DFT results

Formula & Symmetry & System & Theory & Remark & Result & measured \\
\hline
IrSrBa2O6 & Fm-3m, No. 225 & - & PBE & - & net magnetization 0.3 μB/atom & - \\
CsNaCl2 & R-3m & +3% biaxial strain in the (0001) plane & GW (G₀W₀@PBE) & - & computed E_g^dir 7.087 eV & - \\
ordered In0.25Ga0.75N & Pm, No. 6 & under uniaxial strain of +2% in the [010] direction, other dimensions fixed & SCAN & - & hole effective mass (harmonic mean over directions) 0.360 m_e; elastic strain energy 3.922 meV atom⁻¹; axial stress under uniaxial loading (tensile positive) 6.110 GPa & - \\
InSc5N6 & C2/m, No. 12 & - & PET-MAD-S 1.6 (machine-learned potential) & - & min. optical phonon freq. at Γ (imag. as negative) 161.4 cm-1 & - \\
ilmenite-type MnGeO3 & R-3, No. 148 & P = 15 GPa & PBEsol & - & mean atomic volume 10 Å^3/atom & MnGeO3 (Pbca) at ambient pressure: volume 12.20 Å³/atom (diffraction) \\
Si3C & P-4m2, No. 115 & biaxial ε_∥ = +2.4%, (001) plane & PBEsol & - & density of states within about 0.2 eV of the Fermi energy 0.099 states/eV per atom; elastic strain energy 11.22 meV atom⁻¹; ⟨σ_∥⟩ (tension positive) 5.127 GPa & - \\
PtK2C2 & P-3m1, No. 164 & under uniaxial strain of +3% in the [11-20] direction & r²SCAN & - & average Poisson strain -0.774 % & - \\
CuNiRh & Fmm2, No. 42 & - & LDA & doubtful & net magnetization 0.3 μB/atom & - \\
Hg2AsBr & P3m1, No. 156 & - & optB88-vdW & - & density of states within about 0.2 eV of the Fermi energy 0.153 states/eV per atom; mean carrier speed at the Fermi energy 3.311 10⁵ m/s; VRH shear modulus G 3.65 GPa; Hill Young's modulus E_H 10.48 GPa; C11 46.63 GPa; C12 36.04 GPa & - \\
NbZrHf2O8 & Amm2, No. 38 & under uniaxial strain of -0.75% in the [100] direction & PBE & doubtful & density of states within about 0.4 eV of the Fermi energy 0.305 states/eV per atom & - \\
rhombohedral Al4C3 & - & - & PBEsol & - & electron effective mass m* 0.34 m_e & - \\
ordered HgS0.25Se0.5Te0.25 & Cm, No. 8 & - & PBEsol & - & mean atomic volume 29 Å^3/atom & - \\
perovskite ZrBaS3 & Pnma, No. 62 & biaxial ε_∥ = +3%, (010) plane & PBE & - & hole effective mass (harmonic mean over directions) 0.368 m_e & - \\
VP2O7 & P21/c & -1.6% biaxial strain in the (001) plane & PET-OMat-S (machine-learned potential) & - & mean atomic volume 13 Å^3/atom & unstrained VP2O7 (P21): volume 12.38 Å³/atom (diffraction) \\
V5PbGe6 & P3m1, No. 156 & constrained to the PbSi5Ge6 lattice & PBE & doubtful & net magnetization 0.1 μB/atom & - \\
MnNa7As4 & P-42m, No. 111 & P = 1 GPa & PBEsol & - & net magnetization 0.2 μB/atom & - \\
RuFe7 & P-6m2, No. 187 & - & optB88-vdW & - & formation energy per atom 0.1 eV per atom & - \\
PbSn2Si & R3m, No. 160 & - & PET-OMAD-S (machine-learned potential) & - & formation energy per atom 0.2 eV per atom & - \\
Be3Cd3S5Se & P3m1, No. 156 & - & PBEsol & - & hole effective mass (harmonic mean over directions) 0.554 m_e; VRH shear modulus G 27.25 GPa; Hill Young's modulus E_H 72.28 GPa; C11 96.88 GPa; C12 46.64 GPa & - \\
InN & P63/mmc, No. 194 & - & HSE06 & - & computed bandgap 0.0 eV & InN (phase not stated): band gap 0.7 eV (approximate, revised value) \\
PbIn3 & Cmmm, No. 65 & - & r²SCAN & - & B_0 42 GPa & - \\
spinel MgIn2O4 & Fd-3m & - & PBE & - & formation energy per atom -1.9 eV per atom & - \\
YFe2Si2 & I4/mmm & - & PBEsol & - & mean atomic volume 14 Å^3/atom & - \\
antifluorite K2Se & - & - & r²SCAN & - & mean atomic volume 38 Å^3/atom & volume 37.69 Å³/atom (diffraction) \\